trigonal CdZnS2 (11-20) surface (P3m1), 7.9 Å thick film by HSE06@PBE => calculated E_g (direct) 3.212 eV
orthorhombic Cu2TeS2Se2 (Fmm2), two-dimensional (2D) nanosheet, 1-layer by LDA (remark: doubtful: the gap is so narrow that the bands may be crossed or inverted) => calculated E_g (direct) 0.232 eV
GaAs (110) surface, 10.2 Å thick film by HSE06@PBE => calculated E_g (direct) 1.477 eV [observed: bulk GaAs (zincblende, F-43m): band gap 1.42 eV (300 K, spectroscopic ellipsometry)]
Na2Zn2S3 (P21/c), (010) surface, 7.1 Å film by HSE06@PBE => calculated E_g (direct) 3.494 eV [observed: bulk Na2Zn2S3 (C2/c): band gap 3.6 eV (powder, diffuse reflectance)]
Sr2NF, (11-20) surface slab, around 8 Å thick, {110} surface in the parent cubic setting, substitutional Br on the outermost F sites by HSE06 => calculated E_g (direct) 1.562 eV
B2AsSb (R3m) by GLLB-SC => calculated E_g (direct) 1.854 eV
wurtzite CuCl (P63mc) by PBE+D3(BJ) => calculated E_g (direct) 0.233 eV [observed: CuCl (zincblende, F-43m): band gap 3.43 eV (4.2 K, direct)]
K6Cl5Br (P2/m) by HSE06 => calculated E_g (direct) 5.935 eV
CuPt-ordered In2PAs (R3m) by HSE06 => calculated E_g (direct) 0.808 eV
monoclinic ZrO2 (P21/c) by LDA => calculated E_g (direct) 3.546 eV [observed: smallest direct gap 5.3 eV (monoclinic, electron energy loss spectroscopy)]
monoclinic As2Se3 (P21/c) by PBE+D3(BJ) => calculated E_g (direct) 1.056 eV [observed: As2Se3 (phase not stated): smallest direct gap 2.2 eV (single crystal, optical absorption and photoconduction)]
monoclinic Al2PSb (Cm) by HSE06@PBE => calculated E_g (direct) 1.586 eV